Calculated properties

Compound, Symmetry, System, Functional, Remark, Result, measured
L10 CoPt, P4/mmm, -, PBEsol, -, V/N 12.9 Å³/atom, volume 13.34 Å³/atom (diffraction)
TiNbNi₂Zn₂, -, "slab model of the (101̄0) surface, roughly 15 angstroms thick", PBEsol, -, a 4.230 Å; b lattice parameter 5.087 Å; average nearest-neighbor distance ⟨dNN⟩ 2.467 Å; distance between the outermost atomic planes 13.65 Å, -
Zr3NO, R-3, "(0001) surface, 15.6 Å film", PBEsol, -, "near-Fermi-level density of states (DOS, window half-width ≈ 0.2 eV) 0.574 states/eV per atom", -
Y₄Hf₃, I4/mmm, -, r2SCAN, -, a 3.284 Å; c lattice constant 36.13 Å; theoretical density 7.593 g/cm³; average nearest-neighbor distance ⟨dNN⟩ 3.228 Å; average distance d_avg from Y to the 12 nearest atoms 3.504 Å, -
Ru3PtGa4, R-3m, "neutral Ru vacancy (14-fold site), 32-atom cell", r2SCAN, -, mean outward relaxation of the nearest neighbours around the defect -0.022 Å; displacement d_max of the most displaced host atom 0.055 Å, -
ordered GeS₀.₅Se₀.₅, P2₁/c, "2D form, 1 layer thick", TASK, -, EA 2.69 eV, -
MgZrPd, P31m, "hafnium-on-zirconium substitution, 1/9 substitution", r2SCAN+SOC, -, "near-Fermi-level density of states (DOS, window half-width ≈ 0.4 eV) 0.785 states/eV per atom", -
PtAu₈, I4/mmm, "(001) face, 8.1 Å thin film", MACE-MPA-0 (machine-learned potential), -, surface energy γ 0.98 J m-2, -
Cs₂La₂SSe₃, P3m1, "arsenic-on-selenium substitution (site 2 of 3), 8.33% As doping", HSE06, -, calculated largest gap near EF 1.460 eV; cell spin magnetic moment 1 Bohr magnetons; largest local spin magnetic moment μ_spin 0.336 Bohr magnetons, -
TaSn₂S₃Te₂Se, Cm, -, HSE06+D3(BJ), -, "near-Fermi-level density of states (DOS, window half-width ≈ 0.4 eV) 0.221 states/eV per atom", -
chalcopyrite ZnGeAs₂, -, "titanium-on-germanium substitution, 1/10 substitution", vdW-DF3-opt2, -, calculated largest gap near EF 0.307 eV; calculated energy gap between occupied and unoccupied states 0.307 eV, undoped ZnGeAs2 (I-42d): band gap 1.15 eV
Y₃Sc₂InN₆, P2/m, "carbon-on-nitrogen substitution (next to 2 Sc and 4 Y), 1/12 substitution", r2SCAN+D3(BJ)-ATM, "doubtful: the k-mesh, or the interpolation on it, may be too coarse", cell spin magnetic moment 0.259 Bohr magnetons; largest local spin magnetic moment μ_spin 0.135 Bohr magnetons, -
Ba₂ZnS₃, Pnma, "neutral sulfur monovacancy (site 2 of 3), 48-atom supercell, elemental reference states", AM05, doubtful: it includes the strain energy of another functional's geometry, formation energy 4.29 eV, -
Mn₃Ga₄, R3̄m, -, HSE06, -, "near-Fermi-level density of states (DOS, window half-width ≈ 0.2 eV) 0.251 states/eV per atom; spin polarization around the Fermi energy -1.19 %; largest local spin magnetic moment μ_spin 3.819 Bohr magnetons", -
Sr3InAlSi2, Imm2, "(010) surface, 4.8 Å film", r2SCAN+SOC, -, vacuum work function 2.49 eV, -
ordered Hg₀.₅Zn₀.₅Se, -, "slab model of the (100) surface, approximately 11 Å in thickness, {10-10}-oriented with respect to the parent hexagonal axes", r2SCAN, -, ionization potential (IP) 5.71 eV, -